First-principles data

Na6AsBi in P-6m2, (11-20) surface, 10.5 Å film; DFT-HSE06; calculated energy gap: 0.55 eV
Sr5Se4Te in I4/m, (100) surface, 19.9 Å film; DFT-HSE06; calculated energy gap: 2.83 eV
In4SbSe3 in I4/mmm, #139, (100) facet, 5.9 Å thick; DFT-r2SCAN; calculated energy gap: 0.00 eV
ordered Zr0.5Ti0.5O2 in P2/c, #13, (010) facet, 5.1 Å thick; LAK; calculated energy gap: 4.30 eV [measured: bulk Zr0.5Ti0.5O2 (alloy, Pbcn): band gap 3.65 eV (diffuse reflectance at room temperature)]